[HSEsol] Ag3Ge2Ir5Sn6Ta2Zr6 (I-43m): calculated energy gap including spin-orbit interaction = 1.03 eV, formation energy ΔE_cp relative to the most competing phases = 71 meV/atom
[r²SCAN] TaNbN2 (Pm), (110) surface: specific surface energy = 2.6 J/m²
[r2SCAN+U] Cr2MgO4 (Fd-3m): stabilisation energy of non-collinear magnetic order with respect to the lowest-energy collinear order = 0.0 meV per magnetic atom, frozen-geometry noncollinear (NCL) energy gain = 0.0 meV per magnetic atom, energy gain of noncoplanar order over the lowest coplanar or collinear state = 0.0 meV per magnetic atom, energy gain of the lowest magnetic state found (collinear or noncollinear) over the trial's own order = 0.0 meV per magnetic atom, resultant moment per magnetic site with spin orientations relaxed = 0.00 μB, net magnetization μ₀M with unconstrained spin directions = 0.00 T
[r²SCAN] sulvanite (Cu3S4V): ΔE_f = -0.7 eV atom⁻¹
[r2SCAN+rVV10] HgCdAs4 (C2221): modulus of rigidity = 18 GPa, Young's modulus = 46 GPa
[vdW-DF-cx] Rh3Te4 (P63/mmc): magnetic moment = 0.0 μB/atom
[r²SCAN] h-N3W2: hyperbolic bandwidth = 0.00 eV, chroma C* = 8, lightness in CIE L*a*b* colour space = 65, redness (a*) = 2, b* = -7, minimum principal-axis plasma energy ħω_p,min = 2.10 eV
[r2SCAN+U] B2CrO6Y (R-3): volume = 10 Å^3/atom
[r2SCAN with independent particles and HSE06's gap, where absorption reaches 1 per μm] Zn2TaN3 (Imm2), gap: HSE06, wavelength: 589, thickness: 500 (remark: by direct transitions alone, 0.12 eV above the indirect gap): absorption onset (α = 1 μm⁻¹) = 3.38 eV
[r²SCAN] olivine-type GeMg2S4: mass per unit volume = 2.87 g cm⁻³, formation energy ΔE_cp relative to the most competing phases = -38 meV/atom, atomization energy per atom = 3.90 eV atom⁻¹
[r²SCAN] Sc4As2Se3 (C2/m), no spin: calculated E_gap = 0.1 eV
[r2SCAN+rVV10] CsNdO2 (P63/mmc): volume = 20 Å^3/atom [experiment: volume 20.03 Å³/atom (diffraction)]
[r²SCAN] Al2CaGe2 (Pnma): magnetic moment = 0.0 μB/atom
[r²SCAN] Ca2O4Sn (P-62m): mass per unit volume = 4.91 g cm⁻³, formation energy ΔE_cp relative to the most competing phases = 41 meV/atom, atomization energy per atom = 5.38 eV atom⁻¹
[PBEsol] Cs2GeO3 (P63), (10-10) surface: VBM depth below vacuum = 3.2 eV
[r2SCAN+rVV10] Al4InP5 (I-4): ΔE_f = -0.7 eV atom⁻¹